Compound & Space group & System & Method & Result & measured \\
\hline
KMo$_{2}$NaO$_{4}$ & P6$_{3}$/mmc & - & r2SCAN+U & density 5.18 g/cm³; energy above competing phases 8 meV/atom & - \\
As$_{2}$S$_{3}$ (arsenic(III) sulfide) & C2 & - & r2SCAN+rVV10 & calculated band gap 1.35 eV & As2S3 (amorphous): optical gap = 2.41 eV (295 K, Tauc plot) \\
NiAs-type platinum monobismuthide & - & - & r2SCAN+rVV10 & plasma frequency along a 7.57 eV; plasma frequency along b 7.57 eV; plasma frequency along c 6.61 eV; highest plasma frequency of any direction 7.57 eV & - \\
In$_{5}$Lu$_{5}$Se$_{2}$Te$_{8}$ & R$\bar{3}$m & gap: HSE06, wavelength: 365, period: 100, width: 30, height: 120 & r2SCAN with the gap of HSE06, with independent particles & film's refractive index n at 365 nm 4.06; film's extinction coefficient k at 365 nm 2.49 & - \\
H$_{3}$Li$_{2}$Pt & Immm & - & DFT (r2SCAN) & shear modulus 34 GPa; Young's modulus 84 GPa & - \\
IrPt & R-3m & - & DFT (r2SCAN) & density 21.80 g/cm³; energy above competing phases 25 meV/atom; cohesive energy 6.38 eV/atom; states at Fermi level 1.24 per eV per atom & - \\
AgBi3 & R-3m & - & r2SCAN+rVV10 & energy of formation 0.13 eV per atom & - \\
GeSbScTe$_{4}$ & Pnma & - & hybrid DFT (HSE06) & calculated least direct gap 0.69 eV & - \\
As$_{2}$S$_{2}$Sn & R$\bar{3}$m & - & r2SCAN+rVV10 & volume 24.3 Å³ per atom & - \\
B$_{3}$KS$_{5}$ & P1 & - & r2SCAN+rVV10 & energy of formation -0.74 eV per atom & - \\
O$_{6}$Ru$_{2}$Ti & P2$_{1}$2$_{1}$2 & (130) surface plane & DFT (r2SCAN) & surface energy 1.13 J/m² & - \\
rhombohedral NdOF & R-3m & - & r2SCAN+rVV10 & volume 14.8 Å³ per atom & volume = 14.74 Å³/atom (diffraction) \\